Relaxed structures from a DFT study of InGaZnO4 (R3m) with Sb on 25% of the Ga sites (3.1×10²¹ cm⁻³); crystal with Ga and Zn in separate layers, periodic array of neutral dopants, at the undoped r2SCAN lattice

They can include metastable forms, forms that only their symmetry keeps from distorting, and reference structures, such as a clean host or a free molecule. Many lattices were held, and may come from another functional.

A doped cell (3 Ga, 4 In, 16 O, 1 Sb and 4 Zn atoms), relaxed in r2SCAN on the undoped crystal's lattice:
28
Lattice="-3.3106 5.7342 0 6.6213 0 0 0 -3.8228 -8.5883" pbc="T T T"
O 1.655 0.909 -8.445
O 0.004 -1.939 -8.022
O 3.307 -1.939 -8.022
O -1.655 0.924 -8.026
Sb 1.655 1.141 -6.178
O 4.966 -0.973 -6.111
O 1.655 -0.91 -6.104
Ga 0.021 -1.862 -6.041
Ga 3.289 -1.862 -6.041
Ga -1.655 0.897 -6.023
O -0.221 2.025 -5.932
O 3.532 2.025 -5.932
O 1.655 0.974 -4.117
O 0.009 3.889 -4.088
O 3.301 3.889 -4.088
O 4.966 0.874 -4.049
In -0.024 1.934 -3.08
In 3.335 1.934 -3.08
In 1.655 -0.941 -3.028
In 4.966 -0.951 -2.908
O 0.052 0.052 -2.002
O 3.259 0.052 -2.002
O 1.655 2.813 -2.036
O -1.655 2.876 -1.98
Zn 0.054 0.004 -0.075
Zn 3.257 0.004 -0.075
Zn 1.655 2.776 -0.09
Zn 4.966 2.836 -0.014

A doped cell (3 Ga, 4 In, 16 O, 1 Sb and 4 Zn atoms), relaxed in r2SCAN on the undoped crystal's lattice:
28
Lattice="-3.3106 5.7342 0 6.6213 0 0 0 -3.8228 -8.5883" pbc="T T T"
Zn -1.58 -0.999 -8.535
O 1.539 1.023 -8.194
O 0.077 -1.956 -8.024
O 3.349 -1.885 -8.044
O -1.659 0.91 -8.044
Ga 0.251 -2.056 -6.067
Ga 3.273 -1.773 -6.05
O 5.02 -0.987 -6.096
O 1.667 -0.675 -6.11
Ga -1.794 0.919 -6.05
Sb 1.249 1.19 -6.093
O 3.073 1.761 -6.11
O -1.366 2.7 -6.06
O 4.985 0.913 -4.089
O 0.047 3.828 -4.089
O 3.362 3.793 -4.129
O 1.592 0.992 -4.022
In 4.995 -0.972 -3.052
In 1.665 -0.972 -3.036
In 3.33 1.911 -3.036
In -0.018 1.922 -2.936
O 0.009 -0.031 -1.968
O 3.293 0.01 -2.025
O 1.687 2.875 -1.968
O -1.65 2.864 -1.945
Zn 3.162 0.086 -0.105
Zn 1.687 2.889 -0.013
Zn 3.307 5.696 -0.013
